Calculated properties

Within r²SCAN, C8Si5W3 in P3m1 is found to have a formation energy of 0.11 eV per atom.
the Fe-Mo-Co compound Fe9Mo3Co2 in Amm2 (at a pressure of 5 GPa) was studied in PBEsol, where its volume equals 11.5 Å³ per atom.
Pt4Cu3 in R3 (-1.5% uniaxial strain along [1-100], other dimensions held) was studied in PBEsol, where its calculated band gap equals 0.00 eV.
Ge3Se12Sn2Zr in P1 was studied in LDA (remark: doubtful: it includes the strain energy of another functional's geometry), where its formation energy equals -0.29 eV per atom.
NaAuO2 in C2/m was studied in r²SCAN, where its volume equals 13.3 Å³ per atom.
Within HSE06, Ti3TaC3 in Cmcm (+0.8% biaxial strain in the (010) plane) is found to have a volume of 11.6 Å³ per atom.
the Ca-Pb compound CaPb3 in Pm-3m was studied in PBEsol (remark: doubtful), where its density of states within about 0.2 eV of the Fermi level equals 0.493 states/eV per atom and its mean Fermi velocity equals 4.934 10⁵ m/s.
Within rVV10, C7Cl9N in Fdd2 (remark: doubtful) is found to have a mean electron effective mass of 4.17 electron masses.
Within PBEsol, the calcium boride CaB6 in Pm-3m (in the unit cell of BaB6) is found to have a bulk modulus of 113 GPa. As measured, unstrained CaB6 (Pm-3m) has a bulk modulus of 170 GPa (powder, synchrotron XRD in a diamond anvil cell at room temperature).
KIrS2 in P63/mmc was studied in r²SCAN, where its density equals 6.129 g/cm³, its mean distance to the nearest neighbour equals 2.586 Å, its lattice constant a equals 3.703 Å, its lattice constant c equals 13.48 Å and its mean distance from the K site to its 6 nearest neighbours equals 3.103 Å.
Within rSCAN, CsCl-type CoSi (+1.6% [001] uniaxial strain) is found to have a mean Fermi velocity of 2.747 10⁵ m/s, a spin polarisation near the Fermi level of -61.54 % and a largest spin moment on one atom of 0.923 μB.
Within r²SCAN, Ba2Mo2NO5 in P4/mmm is found to have a volume of 13.2 Å³ per atom.